FeInBaF6 in P3m1, No. 156 by GGA-PBEsol (remark: without LO-TO splitting) → top zone-centre optical mode 483 1/cm
YLaRbKTe4 in P2/m, No. 10, -0.8% (001) biaxial strain by r²SCAN (remark: without LO-TO splitting) → top zone-centre optical mode 166 1/cm
ZnAlCu2Mg8 in P422, No. 89, +1% [001] uniaxial strain by r²SCAN (remark: without LO-TO splitting) → top zone-centre optical mode 310 1/cm
IrNb in Cmmm, No. 65 by HSE12s (remark: without LO-TO splitting) → top zone-centre optical mode 236 1/cm
Zn2CaO3 in P63mc, No. 186 by r²SCAN (remark: without LO-TO splitting) → top zone-centre optical mode 619 1/cm
layered perovskite Nb2Sr2O7 in Cmc21, No. 36 by r²SCAN (remark: without LO-TO splitting) → top zone-centre optical mode 860 1/cm [measured: highest zone-centre phonon 864.9 cm⁻¹ (300 K, Raman scattering)]
GaNi2Co in P4/mmm, No. 123, -1% [001] uniaxial strain by r²SCAN (remark: without LO-TO splitting) → top zone-centre optical mode 282 1/cm
Zn3Cd2O5 in Cm, No. 8 by HSE (remark: without LO-TO splitting) → top zone-centre optical mode 551 1/cm
In4Al2P3Sb3 in P3m1, -1.6% uniaxial strain along [11-20] by r²SCAN (remark: without LO-TO splitting) → top zone-centre optical mode 427 1/cm
Zr3Mg in I4/mmm, No. 139 by EAM (force field) (remark: without LO-TO splitting) → top zone-centre optical mode 300 1/cm
SnVZr in P4/nmm, No. 129 by PET-OMAD-S (machine-learned potential) (remark: without LO-TO splitting) → top zone-centre optical mode 282 1/cm
Sc2InYN4 in R3m by GGA-PBEsol (remark: without LO-TO splitting) → top zone-centre optical mode 606 1/cm
BiMgRb in P4/nmm, No. 129, (110)-plane biaxial strain: -2.25%, cell clamped out of plane by LDA (remark: without LO-TO splitting) → top zone-centre optical mode 255 1/cm
Cu3Au-type SnPd3, +2.4% (001) biaxial strain by GGA-PBEsol (remark: without LO-TO splitting) → top zone-centre optical mode 206 1/cm
SnGe in P3m1 by GFN1-xTB (tight binding) (remark: without LO-TO splitting) → top zone-centre optical mode 258 1/cm
GaSc7N8 in I4/mmm, No. 139 by r²SCAN (remark: without LO-TO splitting) → top zone-centre optical mode 653 1/cm
hexagonal VSi2, -1.2% [11-20] uniaxial strain by GGA-PBEsol (remark: without LO-TO splitting) → top zone-centre optical mode 429 1/cm
VF5 in P4/n, No. 85 by rVV10 (remark: without LO-TO splitting) → top zone-centre optical mode 741 1/cm
MoNb5 in Cmmm, No. 65, -1.2% [010] uniaxial strain by r²SCAN (remark: without LO-TO splitting) → top zone-centre optical mode 232 1/cm
CdBaLi2Sb2 in C2/m, No. 12 by AM05 (remark: doubtful: this method may have relaxed the cell to another structure than the given one; without LO-TO splitting) → top zone-centre optical mode 333 1/cm
β-Ti4Bi2O11 by r²SCAN (remark: without LO-TO splitting) → top zone-centre optical mode 898 1/cm
Al4Cu3Ru in P4/mmm, No. 123 by HSE (remark: without LO-TO splitting) → top zone-centre optical mode 407 1/cm
B5N3PAs in Imm2, No. 44, +1.5% shear, axes [001] and [100] by HSE (remark: without LO-TO splitting) → top zone-centre optical mode 1068 1/cm
Sn2CuAu2Ni in Immm, No. 71, at 16 gigapascals by r²SCAN (remark: without LO-TO splitting) → top zone-centre optical mode 233 1/cm
Hf2MoFe in Fm-3m by GGA-PBEsol (remark: without LO-TO splitting) → top zone-centre optical mode 191 1/cm
MoGe2C3 in P3m1, No. 156, lattice fixed to that of MoSi2C3 by PET-OMat-S (machine-learned potential) (remark: without LO-TO splitting) → top zone-centre optical mode 792 1/cm
Ni2V3Nb in Fmm2, No. 42, lattice fixed to that of Ta3NbNi2 by r²SCAN (remark: without LO-TO splitting) → top zone-centre optical mode 309 1/cm
L12 Rh3Ta by BEEF-vdW (remark: without LO-TO splitting) → top zone-centre optical mode 220 1/cm
Zn3HgCd3Te7 in R3m, No. 160 by r²SCAN (remark: without LO-TO splitting) → top zone-centre optical mode 191 1/cm
hexagonal CrSi2, +4.5% [11-20] uniaxial strain by LDA (remark: without LO-TO splitting) → top zone-centre optical mode 485 1/cm [measured: CrSi2 (P6222): highest zone-centre phonon 456 cm⁻¹ (the highest Raman-active mode, at 295 K, by Raman spectroscopy, on a single crystal)]
Zn2Pb2MgSe5 in I-4m2, No. 119 by HISS (remark: without LO-TO splitting) → top zone-centre optical mode 314 1/cm
NbZrGe2Sb2 in P4mm, No. 99 by GGA-PBEsol (remark: without LO-TO splitting) → top zone-centre optical mode 244 1/cm